Computed values

La2Sc2SnSi (space group I4mm), +0.5% biaxial strain in the (001) plane by PBE => volume 27.9 Å³ per atom
C15 yttrium dialuminide by PET-MAD-S 1.6 (machine-learned potential) => volume 20.3 Å³ per atom
ThCoGa4 (space group Cmcm), -3% uniaxial strain along [001] by PET-OMat-S (machine-learned potential) => volume 17.9 Å³ per atom
BiAgO2 (space group R-3m) by PBEsol => volume 14.9 Å³ per atom
wurtzite beryllium selenide by PBEsol => volume 16.9 Å³ per atom
C15 Co2Nb (space group Fd-3m) by PBEsol (remark: doubtful) => volume 12.2 Å³ per atom [experiment: volume = 12.95 Å³/atom (diffraction)]
InAg6Si (space group P4/mmm) by PBEsol => volume 16.9 Å³ per atom
indium mononitride (space group F-43m) by r²SCAN+D4 => volume 15.5 Å³ per atom [experiment: InN (P63mc): volume = 15.39 Å³/atom (diffraction)]
barium magnesium tetrafluoride (space group Pmn21) by PET-MAD-S 1.6 (machine-learned potential) (remark: doubtful: it relaxed to a cell whose proportions differ from the given one's by over 8%) => volume 14.3 Å³ per atom [experiment: BaMgF4 (Cmc21): volume = 14.47 Å³/atom (150 K, diffraction)]
PtCoW2 (space group Pmm2), under an applied pressure of 2 GPa by PET-MAD-S 1.6 (machine-learned potential) => volume 14.1 Å³ per atom
GeSi5 (space group P3m1) by PBE => volume 20.9 Å³ per atom
RuTiCa2O6 (space group P4/mmm) by MACE-MPA-0 (machine-learned potential) => volume 11.9 Å³ per atom
ZrTiGe (space group Cmcm) by PBEsol => volume 17.9 Å³ per atom
Sn2Ge2SeTe3 (space group Cm), -0.8% uniaxial strain along [001] by PBE => volume 29.5 Å³ per atom
Cu4OS (space group P-43m), -2% uniaxial strain along [111] by PBE => volume 16.3 Å³ per atom
Zn2MgO3 (space group P3m1), (10-10) plane strained biaxially by +0.75% by PBEsol => volume 11.9 Å³ per atom
Al2NP (space group P3m1), (0001) plane strained biaxially by +0.5% by PBEsol => volume 15.1 Å³ per atom
MgK2F4 (space group I4/mmm) by MACE-MPA-0 (machine-learned potential) => volume 15.7 Å³ per atom
NiNbSi4 (space group F222) by PBE => volume 13.9 Å³ per atom
Mn4SrO9 (space group Pmmn) by PBE+U => volume 11.7 Å³ per atom
Heusler TiRu2Al (space group Fm-3m) by PBEsol => volume 13.7 Å³ per atom
OsTaLi2O6 (space group R3), (0001) plane strained biaxially by +1.2% by PBE => volume 10.7 Å³ per atom
hexagonal tungsten silicide by PBEsol => volume 13.4 Å³ per atom [experiment: WSi2 (I4/mmm): volume = 13.48 Å³/atom (diffraction)]
cubic antiperovskite ZnFe3C by CHGNet 0.3.0 (machine-learned potential) => volume 10.9 Å³ per atom
Cu2CrSnS4 (space group I-42m) by PBE => volume 20.7 Å³ per atom
Al3PAs2 (space group Imm2) by GFN1-xTB (tight binding) => volume 21.5 Å³ per atom
InCo2ZrSc (space group Cmmm) by PET-OMat-S (machine-learned potential) => volume 17.1 Å³ per atom
Ga2TeSe (space group P-6m2), under an applied pressure of 2 GPa by PBE+D3(BJ) => volume 25.8 Å³ per atom
Al3ScC3 (space group P63/mmc), (0001) plane strained biaxially by +1.5% by PBEsol => volume 11.8 Å³ per atom [experiment: unstrained Al3ScC3 (P63/mmc): volume = 11.68 Å³/atom (diffraction)]
CdSiNSb (space group P3m1), under an applied pressure of 1 GPa by r2SCAN => volume 20.9 Å³ per atom
hafnium disilicide (space group Fddd) by MACE-MPA-0 (machine-learned potential) => volume 16.1 Å³ per atom [experiment: HfSi2 (Cmcm): volume = 16.23 Å³/atom (diffraction)]
trisodium arsenide (space group Fm-3m) by PET-OMat-S (machine-learned potential) => volume 23.2 Å³ per atom [experiment: Na3As (P63/mmc): volume = 25.17 Å³/atom (diffraction)]